DFT results

Task: estimate the PET-OMat-S (machine-learned potential) result for YScAuGa (F-43m).
Answer: isotropic aggregate V_P 3.573 km/s, transverse wave speed c_T in a polycrystalline solid 1.363 km/s and elastic Debye temperature θ_D 165.2 K

Task: estimate the PET-MAD-S 1.6 (machine-learned potential) result for PtInSn (F-43m).
Answer: isotropic aggregate V_P 3.389 km/s, transverse wave speed c_T in a polycrystalline solid 1.635 km/s and elastic Debye temperature θ_D 195.0 K

Task: estimate the RPBE result for NiCu2 (Fm-3m).
Answer: isotropic aggregate V_P 4.227 km/s, transverse wave speed c_T in a polycrystalline solid 0.609 km/s and elastic Debye temperature θ_D 85.34 K

Task: estimate the PET-OMat-S (machine-learned potential) result for LiRhAl2 (Fm-3m).
Answer: isotropic aggregate V_P 6.128 km/s, transverse wave speed c_T in a polycrystalline solid 3.206 km/s and elastic Debye temperature θ_D 446.2 K

Q: What does PET-MAD-S 1.6 (machine-learned potential) give for PtCu3 (Pm-3m)?
A: The isotropic aggregate V_P is 4.593 km/s, the transverse wave speed c_T in a polycrystalline solid is 2.391 km/s and the elastic Debye temperature θ_D is 343.1 K.

Task: estimate the LDA result for bct Sn (I4/mmm) (started as I4/mmm).
Answer: isotropic aggregate V_P 3.079 km/s, transverse wave speed c_T in a polycrystalline solid 1.259 km/s and elastic Debye temperature θ_D 143.8 K
In the lab, Sn (I41/amd) shows a longitudinal speed of sound of 3.32 km/s (polycrystal, 295 K) and a transverse speed of sound of 1670 m/s (298 K, rolled). In the lab, Sn (phase not stated) shows a Debye temperature of 200 K (metallic tin).

Task: estimate the PBEsol result for cubic ZrO2 (Fm-3m).
Answer: isotropic aggregate V_P 7.987 km/s, transverse wave speed c_T in a polycrystalline solid 4.186 km/s and elastic Debye temperature θ_D 629.9 K
In experiments on ZrO2 (phase not stated), the longitudinal speed of sound is 7020 m/s (ceramic, sample density 5.70 g/cm3) and the transverse speed of sound is 3660 m/s (ceramic, sample density 5.70 g/cm3).